DFT results

evGW0@PBEsol predicts that Pb2 S2 Se1 Zn1 (space group Cmc21, orthorhombic) ((001) plane strained biaxially by -1.5%) has a theoretical band gap of 1.4 eV.
r2SCAN+D3(BJ) gives C2 F6 Hg2 O6 S2 (space group P-1, triclinic) (at a pressure of 1.5 GPa) a theoretical band gap of 4.0 eV.
HSE06 predicts that palmierite-type Ba3Nb2O8 (space group R-3m) (at 1.5 GPa) has a theoretical band gap of 6.2 eV.
Measurements on unstrained CuAlSe2 (I-42d) find a band gap of 2.7 eV. HSE06 gives chalcopyrite copper aluminum diselenide ((100) plane strained biaxially by +1.5%) a theoretical band gap of 2.2 eV.
HSE06 gives Ir1 Mo3 N1 (space group Pm-3m, cubic) a theoretical band gap of 0.0 eV.
mBEEF predicts that Mo1 Nb1 O5 (space group P4/n, tetragonal) (lattice parameters set to VMoO5 values) (remark: doubtful: a missing or small moment may come from starting with too little spin, or none) has a theoretical band gap of 0.0 eV.
r2SCAN+D3(BJ) predicts that C10H12Br2CuN4O2 (space group P-1, triclinic) has a theoretical band gap of 1.0 eV.
LDA gives Np1 Pt1 (space group Cmcm, orthorhombic) ((001) plane strained biaxially by +1%) a theoretical band gap of 0.0 eV.
WC predicts that Nb1 Pd1 Si1 (space group Pnma, orthorhombic) (under uniaxial strain of +2% in the [100] direction) has a theoretical band gap of 0.0 eV.
PBEsol predicts that Ba1 Cd2 (space group Cmmm, orthorhombic) (lattice parameters set to BaAg2 values) has a theoretical band gap of 0.0 eV.
WC gives Al3 As4 In3 Sb2 (space group P3m1, trigonal) a theoretical band gap of 0.0 eV.
HSE06 predicts that Ge2 S3 Sn1 (space group Pmmn, orthorhombic) has a theoretical band gap of 1.2 eV.
B3PW91 predicts that Pt1 S6 Se2 Zr3 (space group P3m1, trigonal) ((0001) plane strained biaxially by -1.5%) (remark: doubtful: the step to a band edge, which was taken from another method's bands, may not hold here) has a theoretical band gap of 1.3 eV.
HSE06 predicts that In1 Pd5 Zr4 (space group P4/mmm, tetragonal) (under uniaxial strain of +1% in the [110] direction) has a theoretical band gap of 0.0 eV.
r2SCAN+rVV10 gives Bi4 Si1 Te7 (space group P-3m1, trigonal) ((0001) plane strained biaxially by -1.5%) a theoretical band gap of 0.8 eV.
PBEsol+SOC gives VCrMnGe (space group F-43m) (remark: doubtful) a theoretical band gap of 0.0 eV.
r2SCAN gives Li2TaO3 (space group C2/c) a theoretical band gap of 0.0 eV.
HSE06 predicts that monoclinic double perovskite Sr2CrSbO6 (space group C2/m, monoclinic) (↑↑ spin arrangement) has a theoretical band gap of 3.0 eV.
HSE06 gives ordered In0.6Al0.4As (space group C2/m, monoclinic) a theoretical band gap of 0.0 eV.
SCAN+rVV10 predicts that W2Re2S5Te3 (space group P3m1) has a theoretical band gap of 0.0 eV.
In experiments on YScO3 (phase not stated), the band gap is 5.8 eV (film, co-sputtered on Ge). HSE06 gives orthorhombic perovskite yttrium scandate (under uniaxial strain of -3% in the [001] direction) a theoretical band gap of 6.4 eV.
TPSSh gives Hf1 Na1 Nb1 O6 Sr1 (space group P42/mmc, tetragonal) a theoretical band gap of 3.4 eV.
BEEF-vdW gives SrPtGa (space group P213) a theoretical band gap of 0.0 eV.
evGW0@r2SCAN predicts that Bi3 Li4 Sb1 Sr4 (space group I4mm, tetragonal) (under uniaxial strain of -0.75% in the [100] direction) has a theoretical band gap of 1.4 eV.
HSE06 gives Cr2 N4 Nb1 W1 (space group P3m1, trigonal) ((0001) plane strained biaxially by +1.6%) a theoretical band gap of 0.0 eV.
HSE06 predicts that ordered Mg0.5Zn0.5Se0.875Te0.125 (space group P3m1, trigonal) has a theoretical band gap of 1.6 eV.
AM05 gives antifluorite Rb2O (space group Fm-3m) a theoretical band gap of 1.5 eV.
HSE06 predicts that Ni3 P4 Pt1 Ti3 (space group Cm, monoclinic) has a theoretical band gap of 1.0 eV.
PBEsol+SOC predicts that Gd1 Ge1 La1 N2 O2 (space group P3m1, trigonal) has a theoretical band gap of 1.4 eV.
rVV10 predicts that S5 Te1 W2 Zr1 (space group P3m1, trigonal) has a theoretical band gap of 0.0 eV.
Measurements on Cs2AgBiCl6 (cubic double perovskite, Fm-3m) find a band gap of 2.77 eV (powder, optical absorption). HSE12s gives Cs2AgBiCl6 (cesium silver bismuth chloride) (space group P4/mmm, tetragonal) (P4/mmm-ordered, unlike-pair fraction 67%) a theoretical band gap of 1.4 eV.
LDA gives ordered InP0.5As0.5 (space group Pm, monoclinic) a theoretical band gap of 0.0 eV.